Relaxed structures from a DFT study of Bi on La's site in La2O3 (P-3m1)

They can include metastable forms and reference structures, such as a clean host or a free molecule. Learned potentials proposed many of the starting structures, and made any amorphous part.

A periodic cell (BiLa23O36, charge -4), relaxed in DD-RSH-CAM with forces of up to 0.17 eV/Å left:
60
Lattice="7.8705 0 -6.1266 -3.9353 6.8161 -6.1266 3.9353 6.8161 6.1266" pbc="T T T"
O 1.953 5.534 -8.308
O 5.96 5.647 -8.11
La 6.078 8.002 -7.749
La 3.927 4.452 -7.619
La 1.915 7.787 -7.63
O 3.948 8.919 -7.226
O 5.352 3.241 -6.265
O 0.047 6.633 -6.234
O 6.166 10.382 -6.134
O 3.775 6.358 -5.953
O 7.825 4.927 -5.224
La 3.909 9.05 -4.763
La 5.682 5.603 -4.651
La 7.877 9.091 -4.677
La -0.082 9.24 -4.66
La -1.922 5.617 -4.581
La 1.912 5.657 -4.594
La 6.005 12.434 -4.607
La 4.047 2.19 -4.503
Bi 7.842 2.961 -4.227
O 5.835 7.914 -4.129
O 1.941 7.993 -4.129
O 3.966 11.299 -4.084
O -0.016 4.474 -3.919
O -1.61 7.694 -3.912
O 7.963 11.349 -3.898
O 5.751 0.868 -3.785
O 3.814 4.449 -3.845
O 6 5.718 -2.26
O 7.799 8.98 -2.292
O 3.951 9.053 -2.282
O 0.079 9.234 -2.343
O 9.662 5.741 -2.232
O 1.924 5.753 -2.158
O 2.023 12.51 -2.213
O 0.002 2.246 -2.115
O 3.962 2.173 -2.052
La 5.889 7.943 -1.595
La 1.932 8.038 -1.618
La 3.928 11.302 -1.561
La -0.061 11.446 -1.572
La 3.97 4.521 -1.504
La 9.797 7.986 -1.46
La 1.939 1.124 -1.427
La 0.076 4.482 -1.412
La 7.84 4.484 -1.363
O 2.343 3.53 -0.205
O 0.101 7.404 -0.231
O -0.006 13.303 -0.157
O 3.994 6.883 0.016
O 7.825 6.856 0.009
O 5.745 10.132 -0.049
O 2.054 10.194 -0.05
O 5.766 3.71 0.051
La 5.947 5.727 1.524
La 2.029 5.766 1.487
La 3.982 9.07 1.526
O 3.934 4.709 2.161
O 2.009 7.994 2.193
O 5.909 7.985 2.268
